Crystal, Space group, System, Method, Remark, Highest phonon wavenumber at q = 0 (without LO–TO splitting) [cm⁻¹], experiment
SiO2, "I4_1/amd, no. 141", -, DFT (PBEsol), without LO-TO splitting, 922, "SiO2 (rutile (stishovite), P42/mnm): highest zone-centre phonon 967 cm⁻¹ (Raman scattering)"
ordered Li3OCl0.5Br0.5, "P4/mmm, no. 123", "+2% biaxial strain in the (001) plane, other dimensions held", DFT (LDA), without LO-TO splitting, 593, -
Mn2GaAlSn2, P4mm, -, MACE-MPA-0 (machine-learned potential), without LO-TO splitting, 241, -
Al2InBP4, "P3m1, no. 156", "+1.5% uniaxial strain along [0001], other dimensions held", GFN1-xTB (tight binding), without LO-TO splitting, 624, -
B4P2AsSb, Pmm2, -1% uniaxial strain along [001], DFT (PBEsol), without LO-TO splitting, 738, -
PdSeS, "Pca2_1, no. 29", -1.5% biaxial strain in the (001) plane, rVV10, without LO-TO splitting, 352, -
CdI2-type HfSe2, -, +2% biaxial strain in the (0001) plane, PBE+D3(BJ), without LO-TO splitting, 210, -
NiO, "P4_2/mmc, no. 131", +2% uniaxial strain along [100], SevenNet-l3i5 (machine-learned potential), without LO-TO splitting, 442, "unstrained NiO (R-3m): highest zone-centre phonon 398.6 cm⁻¹ (295 K, infrared reflectivity)"
ZrFe2SrO6, "R32, no. 155", -, PET-OMat-S (machine-learned potential), without LO-TO splitting, 699, -
AlIr, "Pm-3m, no. 221", on the lattice of NiAl, DFT (PBE), without LO-TO splitting, 365, -
In2S3, "R-3c, no. 167", +1.6% biaxial strain in the (0001) plane, BLYP, without LO-TO splitting, 285, "unstrained In2S3 (beta, I41/amd): highest zone-centre phonon 368 cm⁻¹ (300 K, Raman)"
HfSrO3, "R3m, no. 160", on the lattice of SrTiO3, DFT (PBEsol), without LO-TO splitting, 821, -
cubic RuTe2, -, +1% biaxial strain in the (001) plane, DFT (PBE), without LO-TO splitting, 219, "unstrained RuTe2 (Pa-3): highest zone-centre phonon 247 cm⁻¹ (single crystal, 80 K, far-infrared reflectance peak)"
InN, Pa-3, -, DFT (PBEsol), without LO-TO splitting, 548, "InN (F-43m): highest zone-centre phonon 457 cm⁻¹ (film, Raman scattering)"
Pd6GeSi5, "P4mm, no. 99", -, SevenNet-l3i5 (machine-learned potential), without LO-TO splitting, 364, -
NbZrHf2O8, "Amm2, no. 38", -, MACE-MPA-0 (machine-learned potential), without LO-TO splitting, 660, -
TiSiC2, "P3m1, no. 156", -, SevenNet-0 (machine-learned potential), without LO-TO splitting, 814, -
Ti2VMn2Zn3, Amm2, -, MACE-MPA-0 (machine-learned potential), without LO-TO splitting, 228, -
wurtzite CdTe, -, -, Stillinger-Weber (force field), without LO-TO splitting, 204, CdTe (F-43m): highest zone-centre phonon 141 cm⁻¹ (Raman scattering)
SnGe9, R3m, -, GFN1-xTB (tight binding), without LO-TO splitting, 248, -
CuThRbS3, "Cmcm, no. 63", -, DFT (r2SCAN), without LO-TO splitting, 340, -
GaS, -, "sheet, on the lattice of GaSe", DFT (PBE), without LO-TO splitting, 315, -
CaHBr, P4/nmm, "+2% biaxial strain in the (001) plane, other dimensions held", SevenNet-l3i5+D3(BJ) (machine-learned potential), without LO-TO splitting, 1153, -
BaSrPI, R3m, -, DFT (PBEsol), without LO-TO splitting, 216, -